Q: What does r2SCAN+SOC give for a neutral yttrium-on-magnesium antisite defect (Y_Mg) in trigonal Mg-Y-Pt-Ga compound Mg3Y3PtGa2 in P31m (27-atom host supercell)?
A: The density of states within about 0.4 eV of the Fermi energy is 0.595 states/eV per atom.

Q: What does PBEsol+SOC give for hexagonal U-Cu-Ga compound UCuGa (10-10) in P6_3/mmc (slab thickness = 11.9 Å)?
A: The density of states within about 0.2 eV of the Fermi energy is 1.666 states/eV per atom, the largest on-site spin moment is 2.094 μ_B and the maximum magnitude of the site-projected orbital moment is 1.018 μ_B.

Q: What does AM05 give for a neutral nickel-on-magnesium antisite defect (Ni_Mg) in tetragonal Mg-Rh-Ni compound Mg4RhNi in I422 (24-atom host supercell)?
A: The density of states within about 0.4 eV of the Fermi energy is 0.572 states/eV per atom.

Q: What does DFT-PBEsol give for Co5NiAl6 in Immm?
A: The computed electronic band gap is 0.00 eV.

Task: estimate the DFT-r2SCAN result for a (100)-oriented surface of tetragonal tantalum cobalt silicide (Ta4CoSi) in I422 (slab thickness = 6.1 Å).
Answer: density of states within about 0.2 eV of the Fermi energy 1.074 states/eV per atom

Q: What does DFT-PBEsol give for rhodium-site nickel (Ni_Rh) in tetragonal Rh-Ir-Al compound RhIrAl4 in P4/mmm (1 of 4 replaced)?
A: The density of states within about 0.4 eV of the Fermi energy is 0.354 states/eV per atom.

Task: estimate the DFT-PBEsol result for trigonal europium aluminum germanide (EuAl2Ge2) in P-3m1.
Answer: net spin moment 1.37 μB per atom
Experiment gives it a saturation moment per atom of 1.4 μB (trigonal CaAl2Si2-type, single crystal, 2 K, isothermal magnetization).

Task: estimate the evGW0@r2SCAN result for a neutral chlorine-on-lithium antisite defect (Cl_Li) in triclinic lithium chloride (LiCl2) in P-1 (24-atom host supercell).
Answer: computed widest gap in the density of states around E_F 4.925 eV and computed HOMO-LUMO gap 4.925 eV

Task: estimate the mBEEF result for tetragonal La-Ni-Ga compound La2Ni2Ga (100) in P4/mbm (slab thickness = 3.6 Å) (remark: doubtful: it includes the strain energy of another functional's geometry).
Answer: γ_surf 0.93 J/m²

Task: estimate the rVV10 result for Te2AsPS in C2/m.
Answer: CBM effective mass 0.09 m0

Q: What does DFT-PBEsol give for rhombohedral Fe-Pt-Ni compound FePt3Ni3 (11-20) in R3m (slab thickness = 5.3 Å)?
A: The γ_surf is 2.38 J/m².

Task: estimate the DFT-HSE06 result for cubic SiSn (001) in I2_13 (H-terminated 10.7 Å slab) (remark: doubtful: it includes the strain energy of another functional's geometry).
Answer: surface energy γ relative to the bulk crystal and gas-phase H2 -0.047 J/m²

Q: What does DFT-r2SCAN give for germanium-site lithium (Li_Ge) in monoclinic Ca2SnGeSe4 in P2/m (1 of 4 replaced)?
A: The substitution energy is -2.01 eV.

Q: What does HISS give for a film, in (010) orientation, of thallium indium iodide (Tl4InI5) (thickness of about 10 Å, with substitution of the outermost In by Au)?
A: The ionization potential (IP) is 5.62 eV.

Q: What does SevenNet-0 (machine-learned potential) give for tetragonal Sc-Zr-Al compound Sc2ZrAl5 (100) in I4/mmm (slab thickness = 8.2 Å)?
A: The γ_surf is 1.31 J/m².

Q: What does DFT-r2SCAN give for a neutral vacancy on the arsenic sublattice (V_As) (site 1 of 2) in trigonal Ga3NPAs in P3m1 (36-atom host supercell)?
A: The mean radial displacement of the defect's first coordination shell (positive outward) is -0.252 Å and the largest displacement of a host atom is 0.326 Å.

Q: What does SevenNet-0 (machine-learned potential) give for neutral xenon in an interstitial position (Xe_i) in tetragonal LaBi2O4I in P4/mmm (32-atom supercell, referenced to the pure elements)?
A: The formation energy is 4.67 eV.

Task: estimate the DFT (LDA) result for triclinic InSeO3F (100) in P-1 (slab thickness = 8.2 Å).
Answer: electron affinity 4.86 eV

Q: What does DFT-PBEsol give for hexagonal Zr-Ti-Sn compound ZrTiSn (10-10) in P-62m (slab thickness = 19.3 Å)?
A: The γ_surf is 2.08 J/m².

Q: What does DFT-PBEsol give for niobium-site manganese (Mn_Nb) (6-fold site) in tetragonal niobium silicide (Nb3Si2) in P4/mbm (1 of 18 replaced)?
A: The density of states within about 0.4 eV of the Fermi energy is 0.583 states/eV per atom, the near-E_F spin polarization is -1.62 %, the net magnetic moment of the simulation cell (spin only) is 3.388 μ_B and the largest on-site spin moment is 2.657 μ_B.

Q: What does DFT-HSE06 give for Cl substituting for S (site 3 of 6) in MgCd2Zn3S6 in P3m1 (1 in 24)?
A: The computed widest gap in the density of states around E_F is 2.363 eV and the computed HOMO-LUMO gap is 0.000 eV.

Task: estimate the DFT-r2SCAN result for sulfur-site phosphorus (P_S) (site 3 of 5) in triclinic Zn7S5Te2 in P1 (1 of 10 replaced).
Answer: lattice constant a 3.865 Å, cell parameter along the b axis 8.948 Å, c 9.797 Å, mean dopant-site bond length (CN = 4) 2.285 Å and atomic volume change ΔΩ/Ω_0 -0.135 %

Task: estimate the DFT-r2SCAN result for Ti4Cu4Al23Ga in Fmmm.
Answer: density of states within about 0.4 eV of the Fermi energy 0.328 states/eV per atom

Task: estimate the DFT-PBEsol result for a (001)-oriented surface of tetragonal potassium zinc fluoride (K2ZnF4) in I4/mmm (slab thickness = 13.0 Å).
Answer: electron affinity 1.10 eV

Q: What does DFT-PBEsol give for chlorine-site tellurium (Te_Cl) (1-fold site) in tetragonal K4Ru2OCl10 in I4/mmm (1 of 20 replaced) (remark: doubtful: it relaxed to a cell whose proportions differ from the given one's by over 8%)?
A: The net magnetic moment of the simulation cell (spin only) is 1 μ_B and the largest on-site spin moment is 0.409 μ_B.

Task: estimate the DFT-PBEsol result for monoclinic Sc-Fe-Cu compound Sc8FeCu2 (110) in C2/m (slab thickness = 4.5 Å).
Answer: computed electronic band gap 0.00 eV

Task: estimate the DFT-r2SCAN result for rhombohedral niobium rhenium nitride (Nb8ReN9) in R3m (large pair separation).
Answer: density of states within about 0.4 eV of the Fermi energy 0.287 states/eV per atom

Task: estimate the DFT-HSE06 result for trigonal Y-Au-Zn compound Y3AuZn2 in P-3m1.
Answer: density of states within about 0.4 eV of the Fermi energy 0.545 states/eV per atom

Q: What does vdW-DF3-opt1 give for neutral hydrogen in an interstitial position (H_i) in triclinic Pb4Cd3SeTe6 in P-1 (28-atom host supercell)?
A: The computed HOMO-LUMO gap is 0.000 eV.

Task: estimate the DFT-HSE06 result for silicon-site germanium (Ge_Si) (site 1 of 2) in hexagonal Pt2Si (16.7% Ge substitution).
Answer: density of states within about 0.4 eV of the Fermi energy 0.174 states/eV per atom

Task: estimate the PBEsol+SOC result for a film, in (110) orientation, of Mo-Ir compound MoIr (~10 Å thick ({100} of the parent cubic lattice), outermost Ir replaced by Co).
Answer: electron work function 4.30 eV

Q: What does DFT-r2SCAN give for selenium-site chlorine (Cl_Se) in orthorhombic Hg4S2SeTe in Pmm2 (1 of 4 replaced)?
A: The substitution energy is -0.30 eV.